A (100)-oriented film of potassium silver fluoride (KAgF5) (film thickness ~13 Å, plane indexed on the ordered lattice, Cl replacing the outermost F atoms) was studied in DFT (LDA), where its computed bandgap equals 0.00 eV.
Fe substituting for Sn in Ba3Sn2O7 (space group I4/mmm) (1 in 4) was studied in r2SCAN+rVV10, where its total magnetic moment per cell equals 4 μ_B and its maximum local spin moment equals 3.292 μ_B.
Ga substituting for Sn in Sr2SnO4 (space group Cmce) (1 in 4) was studied in hybrid DFT (HSE06), where its computed largest spacing between adjacent energy levels near the Fermi level equals 3.906 eV, its computed highest occupied to lowest unoccupied eigenvalue gap equals 0.563 eV, its total magnetic moment per cell equals 1 μ_B and its maximum local spin moment equals 0.324 μ_B. Measurements on undoped Sr2SnO4 (Cmce) find an optical gap of 4.6 eV (roughly, at an unstated temperature, by optical absorption).
Within DFT (PBEsol), ordered Na0.125Li0.875 (space group Im-3m, no. 229) is found to have a bulk modulus K of 13 GPa.
Within DFT (r2SCAN), the (001) surface of LaNiCu2 (space group P-1) (6.0 Å film) is found to have a mean NN distance of 2.525 Å, a slab thickness d between the centres of the outermost atoms of 4.048 Å and a shortest interatomic distance of 2.409 Å.
The (100) face of Sc-Fe-Co compound Sc4FeCo3 (space group I4/mmm, no. 139) (6.5-Å-thick slab) was studied in DFT (PBEsol) (remark: doubtful), where its electron spin polarization in an energy window around EF equals -46.48 %.
Germanium on the tin site (GeSn) in tin zirconium chloride (SnZrCl6) (space group R-3, no. 148) (site fraction 1/4) was studied in MN15 (remark: doubtful: the cells may differ in a second way, such as a distortion that only some of them made, so their differences needn't come from the stated change), where its computed largest spacing between adjacent energy levels near the Fermi level equals 5.542 eV and its computed highest occupied to lowest unoccupied eigenvalue gap equals 5.542 eV.
Cd substituting for In (site 3 of 5) in Sr3ScIn12 (space group P4/mmm) (1 in 24) was studied in DFT (r2SCAN) (remark: doubtful: it includes the strain energy of another functional's geometry), where its ΔE_sub equals 0.15 eV.
Within DFT (LDA), a neutral gallium antisite on the phosphorus site (GaP) in AlGaNP (space group Pmn2_1, no. 31) (32-atom supercell, referenced to the pure elements) (remark: doubtful: it includes the strain energy of another functional's geometry) is found to have a formation energy E_f of 2.20 eV.
The (11-20) face of cesium cobalt fluoride (CsCoF3) (space group P6_3/mmc, no. 194) (6.2-Å-thick slab) was studied in hybrid DFT (HSE06) (remark: doubtful: the cells may be in different spin or electronic states, so their differences needn't come from the stated change), where its ionization potential equals 5.74 eV.
Cr4La2Si3GeC2 (space group I4mm, no. 107) was studied in hybrid DFT (HSE06), where its computed bandgap equals 0.00 eV.
Arsenic on the selenium site (AsSe) in RuBa2O2Se2 (space group C2/m, no. 12) (with 25% arsenic) was studied in hybrid DFT (HSE06) (remark: doubtful: the cells may differ in a second way, such as a distortion that only some of them made, so their differences needn't come from the stated change), where its computed largest spacing between adjacent energy levels near the Fermi level equals 0.778 eV and its computed highest occupied to lowest unoccupied eigenvalue gap equals 0.778 eV.
Pb3ZnSTeSe2 (space group Amm2) was studied in DFT (PBEsol) (remark: doubtful: the gap is so narrow that the bands may be inverted), where its electron band mass equals 0.20 m_e.
A neutral vacant tellurium site (VTe) in cesium rubidium telluride (CsRbTe) (space group P4/nmm, no. 129) (simulation box of 24 atoms) was studied in RS-DDH, where its computed highest occupied to lowest unoccupied eigenvalue gap equals 1.822 eV.
Within r2SCAN+SOC, titanium disilicide (TiSi2) (space group P3_212, no. 153) is found to have a DOS within ~0.4 eV of EF of 0.380 states/eV per atom.
InAgSeTe (010) (space group Cc, no. 9) (13.3-Å-thick slab) was studied in sX-LDA, where its electron affinity (EA) equals 4.63 eV.
Within r2SCAN+SOC, the (110) face of Y-Pd-Ga compound YPd2Ga (space group Pnma, no. 62) (7.6-Å-thick slab) (remark: doubtful: it includes the strain energy of another functional's geometry) is found to have a surface energy σ of 1.32 J m-2.
The (100) face of Hf-Mo-Zn compound Hf2MoZn2 (space group Cmmm, no. 65) (5.4-Å-thick slab) was studied in hybrid DFT (HSE06), where its DOS within ~0.2 eV of EF equals 0.652 states/eV per atom.
The (100) face of scandium gold oxide (Sc3AuO6) (space group P-1, no. 2) (6.4-Å-thick slab) was studied in DFT (r2SCAN), where its surface energy σ equals 1.43 J m-2.
Within MS1, the (010) surface of Cd3Hg2S2Te3 (space group Cm) (4.4 Å film) is found to have an ionization potential of 5.53 eV.
Within DFT (r2SCAN), a neutral yttrium antisite on the aluminum site (YAl) (site 2 of 2) in Y-Sc-Al compound Y5ScAl4 (space group P4/mmm, no. 123) (40-atom supercell, referenced to the pure elements) is found to have a formation energy E_f of 1.38 eV.
The (101) face of Hf-Ta-Nb compound HfTa4Nb5 (space group P4/mmm, no. 123) (12.9-Å-thick slab) was studied in hybrid DFT (HSE06) (remark: doubtful: it includes the strain energy of another functional's geometry), where its surface energy σ equals 2.33 J m-2.
A neutral vacant nitrogen site (VN) (site 7 of 8) in hafnium zirconium niobium nitride (Hf6ZrNbN8) (space group Cm, no. 8) (48-atom supercell, referenced to the pure elements) was studied in hybrid DFT (HSE06) (remark: doubtful: it includes the strain energy of another functional's geometry), where its formation energy E_f equals 3.11 eV.
Within hybrid DFT (HSE06), La3MnAlS7 (space group P63) (remark: not the ground state) is found to have an a of 10.22 Å and a unit cell dimension c of 6.111 Å. Measurements on La3MnAlS7 (P63) find a = 10.224, c = 6.02 Å.